Simulation summary

Crystal	Symmetry	Case	measured	Method	Remark	Result
rhombohedral As2Sb2S3	R-3m	-	-	rVV10	-	mass per unit volume 4.773 g/cm^3; mean NN distance 2.706 Å; length of lattice vector a 3.915 Å; cell parameter along the c axis 38.48 Å; mean bond length between the As site and its 6 nearest neighbours 2.694 Å
hexagonal lithium peroxide	P-62m	at 9 GPa	LiO (P63/mmc) at ambient pressure: optical gap = 3.0 eV (powder, 295 K, UV/Vis diffuse reflectance)	HSE06 hybrid DFT	-	theoretical energy band gap 4.09 eV
tetragonal Na2K2SeTe	P4mm	-	-	r2SCAN+D3(BJ)	-	conduction-band effective mass 0.26 m_e
tetragonal ZnBeSe2	I-42d	-	-	evGW0@r2SCAN	-	theoretical energy band gap 4.01 eV
tetragonal Zn4MgTe5	I-4m2	-	-	PET-MAD-S 1.6 (machine-learned potential)	-	Hill-averaged shear modulus G_H 21.42 GPa; Young's modulus (Voigt–Reuss–Hill average) 55.31 GPa; elastic constant C11 78.59 GPa; elastic constant C12 18.74 GPa; elastic constant C13 34.71 GPa; elastic constant C33 63.84 GPa
tetragonal Ru4NiCo	P4/mmm	-	-	MACE-MPA-0 (machine-learned potential)	-	elastic constant C44 167.7 GPa; Poisson's ratio (Hill) 0.260; polycrystalline longitudinal elastic wave velocity v_l 6.322 km s⁻¹; transverse elastic wave velocity in the polycrystal 3.602 km s⁻¹; θ_D from elastic constants 505.7 K
monoclinic Y2H2SeS3	Pm	-0.75% uniaxial strain along [010]	-	r2SCAN+D3(BJ)	-	distance from Se to its farthest first-shell neighbor 2.880 Å; avg. transverse strain ε_T 0.192 %
MgSiS3	R-3	-	-	r2SCAN+D3(BJ)-ATM	-	volume per atom 17.6 A^3/atom
beta-indium monoselenide	-	-1% uniaxial strain along [11-20]	unstrained InSe (P63/mmc): a = 4, c = 16.62 Å (powder, X-ray diffraction); unstrained InSe (hexagonal, P63/mmc): density = 5.55 g/cm³	r2SCAN+D3(BJ)	-	cell parameter along the c axis 17.00 Å; mass per unit volume 5.448 g/cm^3; mean NN distance 2.638 Å; minimum first-shell coordination distance d_min of Se 2.638 Å; distance from Se to its farthest first-shell neighbor 2.643 Å; avg. transverse strain ε_T 0.258 %
orthorhombic SnPb2S3	Imm2	-	-	PET-OMAD-S (machine-learned potential)	-	volume per atom 25.1 A^3/atom
tetragonal Zn4Ag2Rh	I4/mmm	-	-	DFT (PBEsol)	-	volume per atom 15.7 A^3/atom
Cr6AlGaN2	Fm-3m	-	-	PBEsol+DMFT	-	maximum PM-phase persistent d-shell moment 0.712 μ_B; highest instantaneous on-site magnetic moment of the d electrons 2.138 μ_B; quasiparticle mass enhancement 1.747
cubic In2Ni	Fm-3m	-	-	SevenNet-0 (machine-learned potential)	-	polycrystalline longitudinal elastic wave velocity v_l 3.538 km s⁻¹; transverse elastic wave velocity in the polycrystal 1.554 km s⁻¹; θ_D from elastic constants 192.6 K
trigonal B3PSb2	P3m1	-	-	HISS+SOC	-	theoretical energy band gap 1.16 eV
monoclinic ZrHfSe2Te2	C2/m	-0.8% biaxial strain in the (100) plane	-	r2SCAN+D3(BJ)	-	average DOS within approximately ±0.2 eV of the Fermi level 0.104 states/eV per atom; total energy per atom referenced to zero strain 1.323 meV per atom; average in-plane stress (σ_xx + σ_yy)/2 (tensile > 0) -0.883 GPa
cubic CoMn	Pm-3m	-	-	r2SCAN meta-GGA	without LO-TO splitting	ω_max(Γ) 279 cm-1